## alpha-NaVO3 [C2/c, No. 15]
r2SCAN results
mass density: 2.93 g cm⁻³
formation energy with respect to competing phases: -63 meV per atom
cohesion energy: 5.36 eV atom⁻¹
experiment: density 2.91 g/cm³ (α, monoclinic, single crystal, calculated from measured cell, X-ray density)

## trigonal europium magnesium hydride Eu2MgH6 [P-3m1, No. 164]
HSE06 results
theoretical E_g: 1.73 eV

## monoclinic AgSO4 [C2/c, No. 15]
HSE06 results
atomic volume: 15.0 Å³/atom

## cubic intermetallic NbOs [Pm-3m, No. 221]
r2SCAN results
magnetic moment per atom: 0.00 μB/atom

## orthorhombic AgHgSBr [Pmc2_1, No. 26]
r2SCAN results
atomic volume: 27.4 Å³/atom
experiment: AgHgSBr (Pmma): volume 26.49 Å³/atom (diffraction)

## rhombohedral Cs4MnSb2Cl12 [R-3m, No. 166]
r2SCAN+U+rVV10 results
mass density: 3.58 g cm⁻³
formation energy with respect to competing phases: -3 meV per atom

## SnGeF8 [Cmmm]
r2SCAN+rVV10 results
atomic volume: 11.8 Å³/atom

## tetragonal copper iron titanium sulfide Cu2FeTiS4 [P-42m, No. 111]
r2SCAN results
site magnetic moment (max.): 3.24 Bohr magnetons
magnetisation μ_0M: 0.00 T
magnetic energy difference ΔE = E_other − E_FM (lowest-energy other order): -27 meV per magnetic atom

## CuAl2O4 [I41/amd]
r2SCAN results
ΔE_f: -2.52 eV atom⁻¹
experiment: CuAl2O4 (Fd-3m): formation enthalpy -1823 kJ/mol (298 K)

## monoclinic gadolinium indium fluoride GdInF6 [P2_1/m, No. 11]
r2SCAN results
mass density: 6.64 g cm⁻³
formation energy with respect to competing phases: 23 meV per atom
cohesion energy: 5.05 eV atom⁻¹

## tetragonal lithium yttrium telluride LiYTe2 [I4_1/amd, No. 141]
r2SCAN results
ΔE_f: -1.51 eV atom⁻¹

## Na5VO4F2 [P21]
r2SCAN results
electronic part of the relative permittivity at the r²SCAN level: 2.39

## cubic intermetallic NiCuAl2 [Fm-3m, No. 225]
PBE results
mass density: 5.79 g cm⁻³
formation energy with respect to competing phases: 27 meV per atom
cohesion energy: 4.22 eV atom⁻¹
density of states at the Fermi level: 0.23 per eV per atom

## triclinic PtXeF6 [P-1, No. 2]
r2SCAN+D4 results
mass density: 5.42 g cm⁻³

## orthorhombic Cd(OH)2 [Cmc2_1, No. 36]
HSE06 results
theoretical lowest direct bandgap: 3.24 eV

## cubic double perovskite Sr2CoIrO6
r2SCAN results
mass density: 7.20 g cm⁻³
formation energy with respect to competing phases: 8 meV per atom
cohesion energy: 5.21 eV atom⁻¹
density of states at the Fermi level: 0.15 per eV per atom

## monoclinic barium cobalt fluoride BaCoF5 [P2_1, No. 4]
r2SCAN results
ΔE_f: -3.11 eV atom⁻¹

## rhombohedral magnesium nickel cobalt oxide MgNi2Co2O5 [R-3m, No. 166]
r2SCAN+U results
ΔE_f: -1.59 eV atom⁻¹

## rhombohedral Ba3Ni2O4(PO4)2 [R-3m, No. 166]
r2SCAN+U results
remark: the magnetic order is undecided
magnetic moment per atom: 0.00 μB/atom

## LuY2Pt2 [P4/mbm]
r2SCAN results
mass density: 10.62 g cm⁻³
formation energy with respect to competing phases: 17 meV per atom
cohesion energy: 5.92 eV atom⁻¹
density of states at the Fermi level: 0.47 per eV per atom

## ScOs [Pm-3m]
r2SCAN results
ΔE_f: -0.35 eV atom⁻¹

## orthorhombic strontium iron oxide Sr2FeO3 [Immm, No. 71]
r2SCAN+U+rVV10 results
mass density: 5.21 g cm⁻³
formation energy with respect to competing phases: 5 meV per atom

## RbCuCoS2 [I-4m2]
r2SCAN results
theoretical lowest direct bandgap: 1.00 eV

## LuCrO4 [I41/amd]
PBE results
ΔE_f: -2.58 eV atom⁻¹